First-principles data

According to PBEsol, CaNi2Si2 (I4/mmm) has a C33 of 185.5 GPa, a C44 of 67.76 GPa, a νH of 0.284, a longitudinal sound velocity vl (polycrystalline) of 6.370 km/s, a transverse sound velocity vt of the polycrystalline aggregate of 3.499 km/s and a Debye temperature (elastic) of 471.7 K.
According to PBEsol, GaIn2As2Sb (I-4m2) has a ρ_calc of 5.583 g/cc, a mean nearest-neighbour (NN) spacing of 2.602 angstrom, a lattice parameter a of 4.310 angstrom, a lattice parameter c of 18.28 angstrom and a ⟨d⟩ from the In site to its 4 NNs of 2.705 angstrom.
According to r²SCAN, TiAgCuRu (P4mm) (at the lattice parameters of TiAgCuAl) has a density of states within about 0.2 eV of the Fermi energy of 0.689 states/eV per atom and a mean magnitude of the group velocity on the Fermi surface of 3.590 10⁵ m/s.
At the LDA level, Ti₂GaC MAX phase (P6₃/mmc) shows a density of states within about 0.2 eV of the Fermi energy of 0.332 states/eV per atom.
Measurements on Ga0.5In0.5P (alloy, F-43m) find a band gap of 1.92 eV (298 K, totally disordered alloy, near 1:1 Ga:In). At the PBE0@PBE level, GaInP₂ (P3m1) shows a calculated minimum direct energy gap of 2.067 eV.
At the PBEsol level, 2H-germanium carbide (biaxially strained by -1% in the (0001) plane) shows a calculated minimum direct energy gap of 3.157 eV.
Experiment gives Mg3Sb2 (trigonal CaAl2Si2-type, P-3m1) at ambient pressure a bulk modulus of 38 GPa (300 K, equation of state fit to powder XRD). According to PET-OMAD-S (machine-learned potential), trigonal magnesium antimonide (under 3 GPa) has a bulk elastic modulus of 57 GPa.
According to PBEsol, L21 NbRu₂Al (under 6 GPa) has a νH of 0.291, a longitudinal sound velocity vl (polycrystalline) of 6.915 km/s, a transverse sound velocity vt of the polycrystalline aggregate of 3.753 km/s and a Debye temperature (elastic) of 517.0 K.
Experimentally, unstrained BAs (zinc blende, F-43m) has a smallest direct gap of 4.12 eV (300 K, spectroscopic ellipsometry). According to GFN1-xTB (tight binding), c-boron arsenide (biaxially strained by -0.8% in the (111) plane) has a calculated minimum direct energy gap of 3.368 eV.
In the lab, AlSb (F-43m) shows a Poisson's ratio of 0.26 (polycrystal, 298 K), a Knoop hardness of 400 kgf/mm², a longitudinal speed of sound of 4.85 km/s (298 K), a transverse speed of sound of 2.84 km/s and a Debye temperature of 292 K. At the LDA level, cubic aluminum antimonide shows a νH of 0.272, an estimated Vickers hardness (empirical correlation) of 4.588 GPa, a longitudinal sound velocity vl (polycrystalline) of 4.726 km/s, a transverse sound velocity vt of the polycrystalline aggregate of 2.646 km/s and a Debye temperature (elastic) of 287.2 K.
According to LDA (VWN), O3-sodium cobalt oxide (biaxially strained by +0.5% in the (0001) plane) has an electron band mass of 1.07 m_0.
According to r²SCAN, nickel disilicide (NiSi₂) (Fm-3m) (under 20 GPa) has a λe-ph of 0.233 and an electron mean free path at 300 K of 17.35 nm.